Simulation summary

Calculations on NaBaCo2O4 [I-4] with r²SCAN+U yield a lowest Γ-point optical phonon frequency across both magnetic orders of 126 cm^-1. Calculations on LuCl3 [Fm-3m] with r²SCAN+rVV10 yield a net magnetic moment μ of 0.00 μB per atom. With r²SCAN, we obtain for orthorhombic NaLiPdTe2 [Cmc21, orthorhombic] a density ρ of 5.19 g cm⁻³ and a cohesive energy per atom of 3.05 eV/atom. With r²SCAN+rVV10, we obtain for orthorhombic Sr2CuO3 (distrontium cuprate) [Immm, orthorhombic] an atomic volume of 14.3 Å³/atom. In the lab, it shows a volume of 14.54 Å³/atom (diffraction). Calculations on orthorhombic ordered Sn2.5Si0.5O6P [Iba2, orthorhombic] with r²SCAN+rVV10 yield a density ρ of 4.53 g cm⁻³ and a cohesive energy per atom of 5.21 eV/atom. With HSE06, we obtain for K3Sn2GeSb3 [P3m1] a theoretical min. direct gap of 0.58 eV. Calculations on hexagonal Hg3I [P-62m, hexagonal] with r²SCAN+rVV10 yield a width of the photon-energy range with indefinite permittivity of 0.27 eV, a chroma C* of 7, a CIELAB L* of 79, a redness (a*) of -2, a CIE b* of 6 and a smallest principal value of ħω_p of 2.52 eV. With r²SCAN+rVV10, we obtain for tetragonal SrHgI [P4/nmm, tetragonal] a density ρ of 6.72 g cm⁻³, a formation energy ΔEcp relative to the most competing phases of 139 meV atom⁻¹, a cohesive energy per atom of 2.50 eV/atom and a DOS at EF of 0.38 per eV per atom. Calculations on rhombohedral CaMg(TeO3)2 [R-3, rhombohedral] with HSE06 yield a theoretical Eg of 3.72 eV. Calculations on CaSiF6 [R3] with HSE06 yield a theoretical min. direct gap of 10.35 eV. Calculations on monoclinic MgBe2Cl6 [C2/c, monoclinic] (temperature: 300) with self-consistent phonons (a learned potential corrected by r²SCAN+rVV10, on DFT's structure as the potential relaxed it when warm) yield a lowest static phonon frequency in the supercell at room temperature (SCPH, r2SCAN-corrected potential) of 44 cm^-1, a lowest static phonon frequency among unit-cell-doubling modes at room temperature from SCPH using an r²SCAN-corrected interatomic potential of 44 cm^-1, a static SCPH frequency of the lowest zone-center optical mode at room temperature using an r2SCAN-corrected MLIP of 73 cm^-1, a SCPH anharmonicity parameter σ at room temperature with quantum nuclear motion, using an interatomic potential corrected to the r2SCAN level of 0.28, a SCPH atomic volume at room temperature using an r2SCAN-corrected potential of 20.64 Å³/atom and a F_vib(300 K, SCPH, r2SCAN-corrected MLIP) of 8.8 meV atom⁻¹. With r²SCAN, we obtain for orthorhombic In2TiO5 (indium titanate) [Pnma, orthorhombic] a theoretical Eg of 2.75 eV. With r²SCAN, we obtain for tetragonal BaMg2P2 [I4/mmm, tetragonal] a formation enthalpy of -1.10 eV/atom. Calculations on triclinic Li5BiO5 [P-1, triclinic] with DD-r²SCANH with spin-orbit coupling yield a theoretical Eg of 4.55 eV. Calculations on orthorhombic LiSnAsTe [Pca21, orthorhombic] (start: r²SCAN) with G0W0@r²SCAN yield a smallest direct energy gap from single-shot GW with r²SCAN orbitals and eigenvalues of 1.84 eV and a r2SCAN-based G0W0 direct–fundamental gap difference of 0.00 eV. Calculations on tetragonal BaIn2Br4 [I-42d, tetragonal] with r²SCAN+rVV10 yield a formation enthalpy of -1.48 eV/atom. Calculations on tetragonal BaCu2As2 [P4/nmm, tetragonal] with r²SCAN yield a width of the photon-energy range with indefinite permittivity of 0.12 eV, a chroma C* of 13, a CIELAB L* of 61, a redness (a*) of 3, a CIE b* of -13 and a smallest principal value of ħω_p of 2.28 eV. With r²SCAN+rVV10, we obtain for hexagonal KTlTe2 [P-6m2, hexagonal] an atomic volume of 40.8 Å³/atom. With r²SCAN, we obtain for rhombohedral CsTl4Bi3 [R-3m, rhombohedral] an atomic volume of 37.9 Å³/atom. Calculations on trigonal Mg2Ru(CN)6 [P-31m, trigonal] with r²SCAN+rVV10 yield a static εr of 6.0. Calculations on hexagonal NaCd2SbTe [P63mc, hexagonal] (temperature: 600) with PET-MAD, anharmonic (SCPH), on a structure that the potential relaxed and DFT didn't yield a MLIP-based SCPH lowest static phonon frequency of the superlattice at 600 K of 3 cm^-1, a lowest cell-doubling ω_static (SCPH, 600 K, MLIP) of 3 cm^-1, a static ω(Γ) of the lowest optical branch at T = 600 K (SCPH, MLIP) of 6 cm^-1, a lattice anharmonicity σ from SCPH calculations at 600 K with a machine-learned force field of 0.47, a MLIP-based SCPH volume V at T = 600 K of 32.44 Å³/atom and a MLIP-based SCPH lattice vibrational free energy at 600 K of -255.7 meV atom⁻¹. Calculations on tetragonal Zr3Re2 [I4/mmm, tetragonal] with r²SCAN yield an atomic volume of 19.1 Å³/atom. Calculations on tetragonal YNi2B2 [I4/mmm, tetragonal] with GGA-PBE yield a net magnetic moment μ of 0.00 μB per atom. With r²SCAN+rVV10, we obtain for monoclinic PdPtTe4 [P2/m, monoclinic] a theoretical Eg of 0.00 eV. Calculations on cubic Ir2BeGa [Fm-3m, cubic] with r²SCAN yield a net magnetic moment μ of 0.00 μB per atom. With r²SCAN, we obtain for Li18Cu12P13 [R3] (wavelength: 633, thickness: 10) a polarised reflectance contrast ΔR at 633 nm of 1 points and a color coordinate difference a* − b* of 50. Calculations on AlB2-type NbB2 [P6/mmm] with r²SCAN yield a formation enthalpy of -0.75 eV/atom. As measured, NbB2 (P6/mmm) has a formation enthalpy of -198 kJ/mol (298 K, calorimetry). With r²SCAN+rVV10, we obtain for Ho3Rh2Ge3 [Cmcm] an atomic volume of 19.4 Å³/atom. Calculations on hexagonal La3PdAl3Ge2 [P-62m, hexagonal] with r²SCAN yield a density ρ of 6.05 g cm⁻³, a cohesive energy per atom of 4.63 eV/atom and a DOS at EF of 0.457 per eV per atom. Calculations on trigonal TlGa(BO3)2 [P312, trigonal] with r²SCAN yield a theoretical min. direct gap of 2.76 eV. With r²SCAN+rVV10, we obtain for tetragonal Cs2BaF4 [I4/mmm, tetragonal] a frequency of the softest optical mode at the Brillouin-zone center of -63 cm^-1 and a frequency of the highest optical mode at the Γ point (LO–TO splitting included) of 391 cm^-1. Calculations on periclase (magnesium oxide) (temperature: 300, carriers: electrons, doping: 19) with r²SCAN's bands with HSE06's correction to the gap (without spin-orbit coupling) yield a theoretical Eg of the input bands of 6.56 eV.